Task: estimate the rMS-RPBEl result for rhombohedral SnHf2Se6 (R-3).
Answer: calculated bandgap energy 0.36 eV

Measurements on Ni3Sn (P63/mmc) find a band gap of 0 eV (metallic, no gap).
Task: estimate the vdW-DF3-opt1 result for Ni3Sn (Pmmn).
Answer: calculated bandgap energy 0.00 eV